| formula | symmetry | system | theory | volume [Å³/atom] | observed |
|---|---|---|---|---|---|
| Ba₂TlRbCl₆ | R3, #146 | - | r2SCAN meta-GGA | 38 | - |
| chalcopyrite zinc tin antimonide | - | (110)-plane biaxial strain: -0.75% | SevenNet-0+D3(BJ) (machine-learned potential) | 31 | - |
| Zn₃BeTe₄ | I-42m, #121 | (001)-plane biaxial strain: +1% | r2SCAN meta-GGA | 27 | - |
| AuMoNbTa | F-43m, #216 | - | MACE-MPA-0 (machine-learned potential) | 17 | - |
| ScHfGa6 | P4/mmm | - | r2SCAN meta-GGA | 17 | - |
| HgMgO₂ | R-3m, #166 | at 8 gigapascals | LAK | 13 | - |
| Ta₄CO₃ | Pm-3m, #221 | - | DFT (PBEsol) | 11 | - |
| cubic BAs | F-43m | -2% uniaxial strain along [001] | SCAN+rVV10 | 13 | unstrained BAs (F-43m): volume 13.63 Å³/atom (diffraction) |
| sodium aurate | Cmcm, #63 | - | WC | 15 | - |
| Mg₆TeS₅ | Cm, #8 | - | HSE06+D3(BJ) | 24 | - |
| Na₃Fr₂Cl₅ | C2/m, #12 | - | OFR2 | 30 | - |
| Pd₂HfMg | P4/mmm, #123 | - | HSEsol | 17 | - |